Simulation summary

r2SCAN+rVV10 predicts that Al substituting for Cr in Cr2MoVN4 (P-6m2) (25% Al) has a near-Fermi-level density of states (DOS, window half-width ≈ 0.4 eV) of 0.401 states/eV per atom.
HSE06 predicts that a neutral arsenic vacancy defect (Vac_As) (site 2 of 2) in monoclinic In3PAs2 (P2_1) (calculated in a cell of 24 atoms) has a computed widest gap in the density of states around EF of 0.426 eV and a computed energy of the lowest unoccupied state relative to the highest occupied state of 0.000 eV. In the lab, undoped In3PAs2 (alloy, F-43m) shows a band gap of 0.7 eV (0 K, transmission edge and photoluminescence).
PBEsol gives a (001)-oriented surface of orthorhombic Sn2InNi8 (Immm) (10.9 Å slab) a near-Fermi-level density of states (DOS, window half-width ≈ 0.2 eV) of 1.012 states/eV per atom.
HSE06 predicts that lead substituting for gallium (Pb_Ga) (2-fold site) in hexagonal Ga9Ni2Sr (P6/mmm) (sublattice concentration 1/18) (remark: doubtful: the cell's symmetry or starting geometry may have kept it from a lower structure) has a ΔE_sub of 1.60 eV.
SOGGA gives a (100)-oriented surface of orthorhombic Zn2NBr (Pna2_1) (6.2 Å slab) (remark: doubtful: it includes the strain energy of another functional's geometry) a specific surface energy of 0.53 J/m².
r2SCAN+SOC gives a (110)-oriented surface of tetragonal RhIr2 (P4/mmm) (7.6 Å slab) a work function φ of 5.43 eV.
r2SCAN+rVV10 predicts that a neutral Fe vacancy in CsFeCl4 (Pnma) (24-atom cell) has a net spin magnetic moment per cell of 16 μ_B and a largest atomic spin magnetic moment of 3.884 μ_B.
r2SCAN+rVV10 predicts that a neutral iodine vacancy defect (Vac_I) (5-fold site) in orthorhombic MgLi2I4 (Cmmm) (calculated in a cell of 42 atoms) has a net spin magnetic moment per cell of 1 μ_B and a largest atomic spin magnetic moment of 0.088 μ_B.
PET-MAD-S 1.6 (machine-learned potential) gives BaPdAg2 (R-3m) a lowest optical-branch frequency at the BZ center (negative for an imaginary mode) of 44.79 cm⁻¹.
r2SCAN gives germanium substituting for phosphorus (Ge_P) (site 1 of 3) in trigonal Ga2In2P3Sb (P3m1) (sublattice concentration 1/12) a computed energy of the lowest unoccupied state relative to the highest occupied state of 0.000 eV.
HSE06 predicts that the (100) surface of Ti2Pt2Pd (P4/mbm) (7.3 Å film) (remark: doubtful: it includes the strain energy of another functional's geometry) has a specific surface energy of 2.35 J/m².
r2SCAN predicts that orthorhombic In2CuAsTe2 (F222) has a volume per atom of 29.7 Å^3/atom.
N12 gives lithium substituting for zinc (Li_Zn) (site 3 of 3) in monoclinic Zn6Sr5 (C2/m) (sublattice concentration 1/18) a near-Fermi-level density of states (DOS, window half-width ≈ 0.4 eV) of 0.832 states/eV per atom.
PBEsol+D3 predicts that cadmium substituting for gallium (Cd_Ga) (next to 1 As and 3 P) in hexagonal Ga3P2As (P6_3mc) (sublattice concentration 1/24) (remark: doubtful: the moment doesn't fit the electron count, so bands are partly filled on this k-mesh) has a net spin magnetic moment per cell of 0.538 μ_B and a largest atomic spin magnetic moment of 0.072 μ_B.
rVV10 predicts that monoclinic GaInSe3 (P2_1/m) (remark: without LO-TO splitting) has an ω_max(Γ) of 253 cm⁻¹.
r2SCAN gives Cu3NiTe4 (P-43m) a formation energy of -0.06 eV atom⁻¹.
HSE06 gives rhombohedral MoLi3O3F3 (R3) a computed widest gap in the density of states around EF of 5.612 eV and a computed energy of the lowest unoccupied state relative to the highest occupied state of 5.612 eV.
r2SCAN predicts that Pd2Pt8Ag (C2/m) has a density of 18.48 g/cm³, an average nearest-neighbor distance ⟨dNN⟩ of 2.757 Å, a length of lattice vector a of 14.31 Å, a lattice constant b of 3.918 Å, a c-axis lattice parameter of 6.243 Å and an angle between the a and c axes of the conventional cell of 104.9 °.
PBEsol+DMFT predicts that cubic Ir3Ru (Pm-3m) has a highest long-lived on-site d-electron moment in the paramagnetic (PM) phase of 0.149 μ_B, a largest instantaneous d-shell magnetic moment of 1.565 μ_B and a quasiparticle mass enhancement factor m*/mb of 1.063.
r2SCAN predicts that a neutral tin vacancy defect (Vac_Sn) in monoclinic Sn2Au2Sr3 (C2/m) (calculated in a cell of 28 atoms) has a maximum host-atom displacement of 0.138 Å.
HSE06 gives In6Al2Sb3P3As2 (Cm) (remark: doubtful: it includes the strain energy of another functional's geometry) an energy of mixing ΔE_mix (reference states: In3AlP3As and In3AlSb3As, both in space group Amm2) of 47.02 meV atom⁻¹.
SG4 predicts that monoclinic Au9Ti (C2/m) has a near-Fermi-level density of states (DOS, window half-width ≈ 0.4 eV) of 0.463 states/eV per atom.
r2SCAN+SOC predicts that the (110) surface of ThIrBi (F-43m) (7.2 Å film) has an electron affinity of 3.57 eV.
vdW-DF-C09 gives trigonal V3Nb2HfN6 (P3m1) a near-Fermi-level density of states (DOS, window half-width ≈ 0.4 eV) of 0.379 states/eV per atom.